Simulation summary

At the DD-RSH-CAM level, K2Na2PoSe (No. 129) shows a theoretical minimum direct band gap of 2.630 eV.
According to r2SCANh, ordered Cd0.5Zn0.5SnO2 (No. 44) has a theoretical minimum direct band gap of 1.608 eV.
According to CHGNet 0.3.0 (machine-learned potential), V3Nb3Ge2Si (P-62m) has an average volume per atom of 15.4 Å3/atom.
According to r2SCAN, PbGe3O8 (No. 12) (-0.8% [010] uniaxial strain) has a longest Pb–X distance (X = first-shell neighbor) of 2.146 Å and a mean transverse strain ε_trans of 0.297 %.
According to r2SCAN, Pb3Sn2Se2Te3 (No. 12) has an isotropic aggregate VS of 1.962 km s⁻¹ and an elastic-constant Debye temperature TD of 205.0 K.
At the SCAN level, ZnTlN3O6 (No. 146) (using the CdTlN3O6 cell parameters) (remark: doubtful) shows a hole eff. mass (directional harmonic avg.) of 1.650 m_0.
According to r2SCAN, MgRh2CoC (No. 123) has an E_f of -0.21 eV per atom.
At the r2SCAN level, ordered LiGa1.5Al0.5In (No. 71) shows an E_f of -0.08 eV per atom.
According to PET-OMat-S (machine-learned potential), IrPd3 (No. 221) (remark: without LO-TO splitting) has a highest optical phonon frequency at Γ of 215 cm⁻¹.
At the HSE06 level, BaAl2TiO6 (No. 146) (R3 atomic arrangement with 33% mixed pairs) shows an E_f of -3.12 eV per atom.
According to LDA, Pb4SO3 (No. 215) has a N(E) within ~0.2 eV of EF of 0.209 states/eV per atom.
At the LDA level, SrCuSeF (No. 129) (+1.5% equibiaxial strain in (001)) shows a theoretical minimum direct band gap of 1.011 eV. As measured, SrCuSeF (P4/nmm) has an optical gap of 2.8 eV (at an unstated temperature, by optical transmission, on a film).
According to MACE-MPA-0 (machine-learned potential), Co3GaC (No. 221) (remark: without LO-TO splitting) has a highest optical phonon frequency at Γ of 563 cm⁻¹.
At the PET-OMAD-S (machine-learned potential) level, BeMg2SSe2 (No. 44) shows an average volume per atom of 21.6 Å3/atom.
According to rMS-RPBEl, TaMoCo3Ni3 (Amm2) has a N(E) within ~0.2 eV of EF of 0.659 states/eV per atom.
According to vdW-DF-cx, Ti3Mo5 (No. 123) (using the Ti3Co5 cell parameters) has a N(E) within ~0.2 eV of EF of 0.797 states/eV per atom.